Li₂AuGe [F4̄3m] by PBE+D3 => cell volume per atom 14 A^3/atom; vs measured: volume 14.68 Å³/atom (diffraction)
InPtAgGa [F4̄3m] by MACE-MPA-0 (machine-learned potential) => cell volume per atom 18 A^3/atom
BiSb₃Se₃Te₃ [R3m], uniaxial strain ∥ [100]: -0.8% by PET-MAD-S 1.6+D3(BJ) (machine-learned potential) => cell volume per atom 30 A^3/atom
Fe₁₄CoNi [Cmmm] by DFT-PBE => cell volume per atom 12 A^3/atom
Ta₃PbS₆ [P6₃/mcm] by DFT (LDA) => cell volume per atom 21 A^3/atom
tetrataenite (NiFe) by revPBE => cell volume per atom 12 A^3/atom; vs measured: volume 11.49 Å³/atom (diffraction)
V₂Re₃CoGa₂ [R3m] by DFT-PBEsol => cell volume per atom 13 A^3/atom
WCrN [P4/nmm], uniaxial strain ∥ [110]: +2% by PET-OMat-S (machine-learned potential) => cell volume per atom 11 A^3/atom
BiNbC₂ [R3m] by r2SCAN+rVV10 => cell volume per atom 19 A^3/atom
ordered W₀.₇₅Mo₀.₂₅O₃ [P4/mmm], uniaxial strain ∥ [001]: -2% by SevenNet-l3i5 (machine-learned potential) => cell volume per atom 14 A^3/atom
Hf₂ZrCN₂ [C2], Imm2 site ordering by DFT-PBE => cell volume per atom 12 A^3/atom
WCu₅ [P6₃22], P = 3 GPa by DFT-PBE => cell volume per atom 13 A^3/atom
ZnGeO3 [R32] by MACE-MPA-0 (machine-learned potential) => cell volume per atom 10 A^3/atom
Cd₃PAs [P6̄m2] by DFT-PBEsol => cell volume per atom 25 A^3/atom
cubic cesium tin iodide [Pm3̄m] by DFT-PBEsol => cell volume per atom 47 A^3/atom; vs measured: CsSnI3 (Pnma): volume 43.59 Å³/atom (300 K, diffraction)
Nb2O5 [Pmmn] by DFT-PBE => cell volume per atom 14 A^3/atom; vs measured: Nb2O5 (C2/c): volume 11.91 Å³/atom (diffraction)
PbMoO₃ [Pm3̄m], P = 20 GPa by DFT-r2SCAN => cell volume per atom 12 A^3/atom
alpha-silicon nitride by DFT-PBEsol => cell volume per atom 11 A^3/atom; vs measured: volume 10.49 Å³/atom (diffraction)
RbScF4 [P4/mbm] by DFT (LDA) => cell volume per atom 16 A^3/atom
La₂In [P6₃/mmc], biaxially strained by +1% in the (0001) plane by DFT-PBEsol => cell volume per atom 31 A^3/atom
VTaSi₂ [Pmmm], P = 5 GPa by DFT (LDA) => cell volume per atom 14 A^3/atom
cubic Laves phase NaPt₂ by PET-OMAD-S (machine-learned potential) => cell volume per atom 17 A^3/atom; vs measured: volume 17.45 Å³/atom (diffraction)
Ba₂ScRuO₆ [Fm3̄m] by SevenNet-0 (machine-learned potential) => cell volume per atom 14 A^3/atom
Ti₂NbN₃ [I4/mmm], biaxially strained by +2.4% in the (001) plane by PET-MAD-S 1.6 (machine-learned potential) => cell volume per atom 10 A^3/atom